L21 Mn2VGa: theory against experiment

Lattice constant a: calculated: HSE06 6.224 Å; AM05 5.728 Å; LDA 5.669 Å; revTPSS 5.753 Å; r2SCAN 6.052 Å; HSE06+D3 6.109 Å; PBE0 6.217 Å; PBE 5.815 Å; PBEsol 5.734 Å; optB86b-vdW 5.77 Å; rVV10 5.834 Å; RPBE 5.869 Å; LAK 6.203 Å; optB88-vdW 5.8 Å | lab: 5.905 Å (L21, 298 K)
Volume: calculated: HSE06 15.07 Å³/atom; PET-OMATPES (a learned potential that was trained on r2SCAN), at its own relaxed structure and not DFT's 13.85 Å³/atom; r2SCAN0 15.27 Å³/atom; PBE 12.29 Å³/atom; r2SCAN 13.85 Å³/atom; PBE0 15.02 Å³/atom; PBEsol 11.78 Å³/atom; vdW-DF3-opt2 11.99 Å³/atom; vdW-DF-cx 11.86 Å³/atom; LDA 11.39 Å³/atom; rev-vdW-DF2 12.04 Å³/atom; B3LYP 15.22 Å³/atom; BEEF-vdW 12.43 Å³/atom; rVV10 12.41 Å³/atom | lab: 14.15 Å³/atom (diffraction)
Net moment: calculated: r2SCAN 1.11 μB/atom; r2SCAN+rVV10 1.1 μB/atom; HSE06+D3 1.27 μB/atom; PBE 0.492 μB/atom; vdW-DF2 0.492 μB/atom; HSE06 1.272 μB/atom; PBE0 1.262 μB/atom; RPBE 0.497 μB/atom; vdW-DF3-opt2 0.487 μB/atom; LDA 0.463 μB/atom; PBEsol 0.485 μB/atom; vdW-DF-cx 0.487 μB/atom; optB86b-vdW 0.49 μB/atom; revPBE+D3 0.49 μB/atom | lab: 0.45 μB (saturation moment per atom, polycrystal, 5 K, SQUID VSM magnetisation)